DFT results

With Stillinger-Weber (force field), we obtain for hexagonal zinc monoselenide (-0.8% uniaxial strain along [0001]) a volume of 23 Å³/atom. Experiment gives unstrained ZnSe (P63mc) a volume of 22.39 Å³/atom (diffraction).

With DFT-PBE, we obtain for bcc wolfram a volume of 16 Å³/atom. When it is measured, the volume is 15.85 Å³/atom (298 K, diffraction).

Calculations on Co3Ni3Cd2C2 [P4mm] (+1.5% biaxial strain in the (110) plane) with DFT (LDA) yield a computed band gap of 0.0 eV.

Calculations on Mg2CdZnO4 [P4/mmm] with PW91 (remark: doubtful: it includes the strain energy of another functional's geometry) yield an energy of formation of -1.9 eV/atom.

With PBE+D3(BJ), we obtain for CdSnO2 [P4/nmm] a computed smallest direct gap of 1.332 eV.

Calculations on Co2OS [P-6m2] (at 2.5 GPa) with BLYP yield a lowest optical phonon at the zone centre (negative if imaginary) of 131.0 cm⁻¹.

Calculations on a freestanding sheet of ZrSnSe4 with RPBE yield a work function of 5.9 eV.

Calculations on TaNbN2 [P-6] (+1% uniaxial strain along [0001]) with DFT-PBEsol yield a mean transverse strain of -0.228 %.

Calculations on CoRu [Cmme] with LAK yield a computed band gap of 0.0 eV.

Calculations on MoWO5 [I4mm] (at 8 GPa) with DFT-PBE yield a density of states within about 0.2 eV of the Fermi level of 0.395 states/eV per atom.

With PBE+D3(BJ), we obtain for W3MoS2Se6 [P3m1] (+0.8% biaxial strain in the (0001) plane) a mean electron mass of 0.73 m_e.

Calculations on InGaAl2O6 [R3] with DFT-PBE yield a hole mass (harmonic mean over directions) of 1.892 m_e, a shear modulus (Hill average) of 92.02 GPa, a Young's modulus (Hill average) of 237.9 GPa, an elastic constant C11 of 357.7 GPa and an elastic constant C12 of 147.6 GPa.

With GFN1-xTB (tight binding), we obtain for Mo3ReS8 [P-6m2] (at 0.5 GPa) (remark: doubtful: it relaxed to a cell whose proportions differ from the given one's by over 8%) a density of states within about 0.4 eV of the Fermi level of 0.210 states/eV per atom.

With DFT-PBE, we obtain for InGa2AlO6 [Cm] (-1.6% biaxial strain in the (001) plane) a longest distance from Al to its first shell of neighbours of 1.863 Å and a strain normal to the (001) plane of 1.385 %.

Calculations on Cs3Bi (tricesium bismuthide) [Fm-3m] with PET-OMat-S (machine-learned potential) yield a volume of 54 Å³/atom.

Calculations on RhCo [P-6m2] (+2% biaxial strain in the (0001) plane) with DFT (LDA) (remark: doubtful) yield a volume of 12 Å³/atom.